DFT results

| Crystal | Space group | Case | expt. | Method | Remark | Result |
|---|---|---|---|---|---|---|
| Bi2Te3 | - | sheet, two layers, parallel, Te over Te | - | RPBE+D3 | - | E$_{vac}$ − E$_{VBM}$ 5.21 eV |
| ordered Sn$_{0.5}$Ge$_{0.5}$Se$_{0.25}$S$_{0.25}$Te$_{0.5}$ | P4mm, tetragonal | 1:1 superlattice | - | PET-OMat-S (machine-learned potential) | - | E$_{form}$ -0.25 eV/atom |
| Ce1 Cu2 P4 Y1 Zn2 | Pm, monoclinic | 1:1 superlattice | - | r²SCAN | - | D(E) averaged from about 0.4 eV below to about 0.4 eV above E$_F$ 0.529 states/eV per atom; spin polarisation of the electronic states near the Fermi level 83.63 %; maximum local spin moment 0.725 μ_B |
| Cu3TeSe | Pmm2 | 3 + 3 superlattice | - | PET-OMat-S (machine-learned potential) | - | bulk elastic modulus 69 GPa |
| Sn3Ge | P-4m2 | - | - | PBEsol | - | D(E) averaged from about 0.4 eV below to about 0.4 eV above E$_F$ 0.110 states/eV per atom |
| gallium telluride | - | atomically thin sheet, bilayer, one layer rotated by 180°, Te directly above Ga | - | LDA | - | E$_{vac}$ − E$_{VBM}$ 5.13 eV |
| ordered GaSe$_{0.5}$S$_{0.5}$ | - | atomically thin sheet, two monolayers in the same orientation, sulfur above selenium | - | LDA | doubtful | EA 3.87 eV |
| Co1 Cu4 Ir1 Ni2 | Pm, monoclinic | 1:1 superlattice | - | PET-OMat-S (machine-learned potential) | - | E$_{form}$ 0.05 eV/atom |
| ordered Sc$_{0.5}$Al$_{0.25}$Ga$_{0.25}$N | P4/mmm, tetragonal | 1:1 superlattice | - | mBJ | - | hole effective mass (harmonic mean over directions) 0.381 mₑ |
| K2Pb2PSb | P3m1 | - | - | PBEsol | doubtful: it includes the strain energy of another functional's geometry | E$_{form}$ -0.25 eV/atom |
| Fe1 Ga1 O6 Sb2 | R3, rhombohedral | - | - | LDA | not the ground state | magnetic moment per atom 0.50 Bohr magnetons per atom |
| Au3 Ir4 Pd3 | Pmmm, orthorhombic | 1:1 superlattice | - | PBEsol | - | theoretical density 18.56 g cm⁻³; nearest-neighbor distance averaged over all atoms 2.696 Å; length of lattice vector a 2.762 Å; unit-cell parameter b 3.923 Å; unit cell dimension c 13.86 Å; average distance between Pd and its 12 nearest neighbours 2.760 Å |
| ZrNiGe half-Heusler | - | - | - | PBEsol | - | theoretical density 7.495 g cm⁻³; nearest-neighbor distance averaged over all atoms 2.520 Å; length of lattice vector a 5.821 Å; average distance between Ni and its 8 nearest neighbours 2.520 Å |
| Mn1 O6 Sr2 W1 | Fm$\bar{3}$m, cubic | - | density = 6.59 g/cm³ (cubic, (NH4)3FeF6 type, calculated from lattice constant), a = 8.01 Å (cubic, (NH4)3FeF6 type) | PBEsol | - | theoretical density 6.977 g cm⁻³; nearest-neighbor distance averaged over all atoms 2.113 Å; length of lattice vector a 7.860 Å; average distance between Sr and its 12 nearest neighbours 2.779 Å |
| defect chalcopyrite mercury thiogallate | - | - | - | PBE | - | hole effective mass (harmonic mean over directions) 0.393 mₑ |
| Cl1 Cs1 I2 Sn1 | Pmmm, orthorhombic | - | - | SevenNet-l3i5 (machine-learned potential) | - | E$_{form}$ -1.17 eV/atom |
| As1 Bi1 Se2 Te1 | - | atomically thin sheet, bilayer, one layer rotated by 180°, Te directly above Bi | - | PBE+D3(BJ) | - | length of lattice vector a 4.022 Å; nearest-neighbor distance averaged over all atoms 2.834 Å; thickness between the outermost atoms 16.52 Å; vertical separation of the two layer centers 9.674 Å |
| Ag1 Ga1 S1 Se1 | I2$_1$2$_1$2$_1$, orthorhombic | 1:1 superlattice | Ag1 Ga1 S1 Se1 (alloy, I-42d): band gap = 2.33 eV (nanostructure, UV-vis absorption edge extrapolation) | HSE06@PBE | - | theoretical band gap 1.66 eV |
| ordered Rb$_{0.5}$K$_{0.5}$NbO$_3$ | Pma2, orthorhombic | 2:2 superlattice | - | HSE06@PBE | - | theoretical band gap 3.60 eV |
| gallium antimonide | - | atomically thin sheet, bilayer, one layer rotated by 180°, Sb directly above Ga | - | r²SCAN | - | D(E) averaged from about 0.2 eV below to about 0.2 eV above E$_F$ 0.386 states/eV per atom |
| B2 C1 Te1 | - | atomically thin sheet, bilayer, one layer rotated by 180°, B directly above Te | - | LDA | doubtful | work function 3.16 eV |
| Nb1 Si2 Zr1 | Immm, orthorhombic | - | - | PBE | - | E$_{form}$ -0.45 eV/atom |
| Hf4CN3 | C2/m | - | - | optB86b-vdW | - | V/N 11.7 Å³ per atom |
| silver aluminum telluride | P3m1, trigonal | - | - | PET-MAD-S 1.6 (machine-learned potential) | - | E$_{form}$ -0.33 eV/atom |
| tungsten diselenide | - | atomically thin sheet, double layer, 180° relative rotation, Se facing a hollow of the other layer | - | LDA | - | interlayer binding energy of the bilayer 0.156 J m⁻² |
| low-cristobalite aluminum phosphate | C222$_1$, orthorhombic | - | AlPO4 (P3221): volume = 12.88 Å³/atom (298 K, diffraction) | PBE | - | V/N 14.0 Å³ per atom |
| WS2 | - | sheet | - | PW91 | doubtful: it includes the strain energy of another functional's geometry | E$_{form}$ -0.84 eV/atom |
| B2 Co1 Fe1 | Pmn2$_1$, orthorhombic | - | - | r²SCAN | doubtful: it includes the strain energy of another functional's geometry | E$_{form}$ -0.25 eV/atom |
| PtPdTe2S2 | Pm | - | - | r²SCAN | - | D(E) averaged from about 0.4 eV below to about 0.4 eV above E$_F$ 0.316 states/eV per atom |
| TaSiC2 | P63mc | - | - | PBEsol | - | D(E) averaged from about 0.4 eV below to about 0.4 eV above E$_F$ 0.339 states/eV per atom |
| S3 Sn1 Te1 Zr1 | P2, monoclinic | 2:2 superlattice | - | PBE | - | electron effective mass m* 0.55 mₑ |
| ordered GeS$_{0.5}$Te$_{0.25}$Se$_{0.25}$ | Pm, monoclinic | 1:1 superlattice | - | rVV10 | - | G$_H$ 14.44 GPa; isotropic Young's modulus in the Voigt–Reuss–Hill (VRH) scheme 36.87 GPa; maximum zone-centre phonon frequency ω$_{max}$ of the modelled cell 282.0 cm-1; polycrystalline Poisson's ratio ν (Hill average) 0.277 |